{"formula": "L10 NiFe", "sg": "P4/mmm", "case": "+1.5% biaxial strain in the (110) plane, other dimensions held", "xc": "vdW-DF2", "net magnetic moment μ [Bohr magnetons per atom]": 1.63, "experimental value": "unstrained Fe0.5Ni0.5 (alloy, Fm-3m): saturation moment per atom = 1.65 μB (magnetisation)"}
{"formula": "Zn2HgMg2Se5", "sg": "R3m", "case": "under uniaxial strain of +3% in the [11-20] direction", "xc": "DFT (PBEsol)", "volume [Å^3/atom]": 25.3}
{"formula": "C5Ge4Si3", "sg": "P3m1", "xc": "hybrid DFT (HSE06)", "remark": "doubtful: it includes the strain energy of another functional's geometry", "heat of formation [eV/atom]": 0.65}
{"formula": "PtAu2Zn", "sg": "P4/mmm", "xc": "rMS-RPBEl", "near-Fermi-level density of states (DOS, window half-width ≈ 0.2 eV) [states/eV per atom]": 0.166, "⟨vF⟩ [10⁵ m/s]": 7.535}